Computed values

Within r²SCAN, KCuMgTe2 in P3m1 is found to have a density of 4.22 g cm⁻³, an E$_{compound}$ − E$_{competing}$ phases of 27 meV atom⁻¹ and a cohesive energy per atom of 3.04 eV atom⁻¹.

Within r²SCAN, He in an interstitial position in Sc$_{4}$Hf$_{4}$SnC$_{6}$ in P2/m is found to have an E$_{b}$ of one added He atom of -0.42 eV, an excess volume of the cell with one added He atom over the pristine cell of 2.9 Å^3 and a M$_{tot}$(host cell + one He atom) − M$_{tot}$(host cell) of 0.00 Bohr magnetons.

As measured, In0.5Ga0.5N (alloy, wurtzite, P63mc) has a band gap of 1.75 eV (film, 295 K, optical absorption). InGaN$_{2}$ in P-4 was studied in HSE06, where its computed E$_{gap}$ equals 1.2 eV.

Within r²SCAN+rVV10, a (0 1 2)-oriented surface of caesium tellurate (Cs$_{2}$TeO$_{4}$) in Pnma is found to have a specific surface energy of 0.3 J m-2.